Calculated properties

Mg₂Y₂LuIn [#164], +1.5% biaxial strain in the (0001) plane, other dimensions held
functional: DFT-HSE06
calculated E_gap: 0.00 eV

Al3B4N7 [R3m], at 5 GPa
functional: PBEsol+D3(BJ)
calculated E_gap: 2.97 eV

Li3PSe4 [Pmn21]
functional: r2SCAN+D3(BJ)
calculated E_gap: 2.26 eV

Na₂Li₃InO₄ [#5]
functional: DFT-r2SCAN
calculated E_gap: 1.82 eV

Mg₂LaHg₂ [#69]
functional: DFT-r2SCAN
calculated E_gap: 0.00 eV

MgIn₂O₄ [#11]
functional: DFT-HSE06
calculated E_gap: 2.97 eV

InGa₂BP₄ [#160], on the lattice of InGa2BAs4
functional: DFT-HSE06
calculated E_gap: 0.66 eV

Ge₂Sb₂S₂Te₃ [#160]
functional: vdW-DF3-opt1
calculated E_gap: 0.42 eV

GaAlB₂N₄ [#38]
functional: DFT-HSE06
calculated E_gap: 4.42 eV

CsPdO₆Cl [#149]
functional: DFT-HSE06
calculated E_gap: 3.30 eV

hexagonal ZnS
functional: DFT-HSE06
calculated E_gap: 3.45 eV
measured: band gap = 3.91 eV (2H, 2 K, gap at Gamma)

GaS [#166]
functional: HSE06+D3(BJ)
calculated E_gap: 2.42 eV
measured: GaS (3-layer polytype, R-3m): band gap = 2.55 eV (film, room-temperature photoluminescence)

FrLi₃S₂ [#164]
functional: DFT-HSE06
calculated E_gap: 3.52 eV

Cu2HgGeSe2Te2 [Fmm2]
functional: DFT-HSE06
remark: doubtful
calculated E_gap: 0.37 eV

WNi₂ [#71]
functional: HISS
calculated E_gap: 0.00 eV

BaCa [#123]
functional: DFT-HSE06
calculated E_gap: 0.00 eV

Sn5SSe2Te2 [R-3m], on the lattice of Pb5SSe2Te2
functional: DFT-HSE06
calculated E_gap: 0.17 eV

Ba₄MgSe₅ [#166]
functional: DD-RSH-CAM+SOC
calculated E_gap: 3.03 eV

La2Zn2AsSbO2 [P4mm]
functional: GAM
calculated E_gap: 0.32 eV

Ti₃AsN₂ [#194]
functional: DFT-HSE06
calculated E_gap: 0.00 eV

MgIr3 [Imm2], -0.75% biaxial strain in the (001) plane
functional: DFT-HSE06
calculated E_gap: 0.00 eV

IrRhZn4Si2 [P-6m2]
functional: HSEsol
calculated E_gap: 0.00 eV

Cu₂ZnSnS₄ [#82], -1.5% uniaxial strain along [001]
functional: B1WC
calculated E_gap: 1.20 eV

L21 MnCo₂Ti, on the lattice of MnCo2Sn
functional: DFT-r2SCAN
remark: doubtful
calculated E_gap: 0.00 eV

HfTi5Mo2Ga4 [C2/m], +2.4% biaxial strain in the (001) plane
functional: DFT-HSE06
calculated E_gap: 0.00 eV

In₂Ga₂P₃Bi [#35]
functional: M06-SX
calculated E_gap: 0.29 eV

ScRuGa [#189]
functional: DFT-HSE06
calculated E_gap: 0.00 eV

ThCdNAs [#166], -0.75% uniaxial strain along [11-20]
functional: r2SCAN+rVV10
calculated E_gap: 0.71 eV

BaNi₃Li₂ [#191], on the lattice of BaNi3Zn2
functional: TM
calculated E_gap: 0.00 eV

K₂PbSeTe [#11]
functional: DSH+SOC
calculated E_gap: 1.88 eV

HfSnGe2O8 [Pmmm]
functional: DFT-HSE06
calculated E_gap: 3.21 eV

PtPdSe₄ [#12], +0.75% biaxial strain in the (100) plane
functional: mTASK
calculated E_gap: 0.00 eV